DFT results

Formula  Space group  experiment  Method  Remark  Theoretical band gap Eg [eV]
HgGeN2  Pna21  -  HSE06 hybrid DFT  -  1.16
chalcopyrite CdGeP2  -  band gap 1.8 eV (0 K)  HSE06 hybrid DFT  -  1.75
AgCd3InS5  P1  -  r2SCAN meta-GGA  -  1.19
baddeleyite-type NbON  #14  NbON (P21/c): band gap 2.1 eV (film)  G0W0 with spin-orbit coupling  -  2.49
orthorhombic K2Zn3SnP4  #21  -  TASK  -  0.94
PtTeI2  P21/m  -  r2SCAN+rVV10  without spin-orbit coupling  0.00
BaSrMgWO6  F-43m  -  HSE06 hybrid DFT  -  4.34
rhombohedral Ti5Si2C3  #166  -  r2SCAN meta-GGA  -  0.00
α-BiFeO3  -  -  r2SCANh  -  3.17
orthorhombic Er4GaS2  #63  -  r2SCAN meta-GGA  4f levels left out  0.00
monoclinic Sn5O6  #14  -  HSE06 hybrid DFT  -  2.13
chalcopyrite NaPN2  #122  -  HSE06 hybrid DFT  -  6.16
monoclinic Zn2Si2BiAs3  #5  -  HSE06 hybrid DFT  -  1.08
orthorhombic Ag2GeS3  #36  optical gap 2.04 eV (extrapolated as for an indirect gap, at an unstated temperature, by diffuse reflectance, on a polycrystalline sample)  HSE06+D3  -  1.77
hexagonal HfBeSi  #194  -  r2SCAN meta-GGA  -  0.00
monoclinic Cu2MgSiSe2S2  #5  -  HSE06 hybrid DFT  -  2.48
NeP2  P-3m1  -  HSE06 hybrid DFT  -  2.62
rhombohedral Sr3Al2O6  #148  Sr3Al2O6 (Pa-3): band gap 6.3 eV  HSE06 hybrid DFT  -  4.93
monoclinic HgCdO2  #12  -  HSE06 with spin-orbit coupling  -  2.00
trigonal Li2SnN2  #164  -  HSE06 hybrid DFT  -  3.32
orthorhombic CaHfS3  #62  -  HSE06 hybrid DFT  -  2.34
orthorhombic TaMoTe4  #31  -  r2SCAN+rVV10  -  0.00
orthorhombic RbLiO  #62  -  HSE06 hybrid DFT  -  3.86
trigonal Y2O2Se  #164  -  HSE06 hybrid DFT  -  3.14